Sr4IrO6 (R-3c): calculated and measured properties

Volume: calculated: r²SCAN+rVV10 14.62 Å³/atom; r2SCAN 14.81 Å³/atom; SevenNet-l3i5 (machine-learned potential) 15.24 Å³/atom; PBEsol 14.46 Å³/atom | expt.: 14.79 Å³/atom (diffraction)
Lattice constant a: calculated: r2SCAN 9.753 Å | expt.: 9.734 Å (diffraction); 9.74 Å (K4CdCl6 type, X-ray diffraction)
Lattice constant c: calculated: r2SCAN 11.85 Å | expt.: 11.892 Å (diffraction); 11.9 Å (K4CdCl6 type, X-ray diffraction)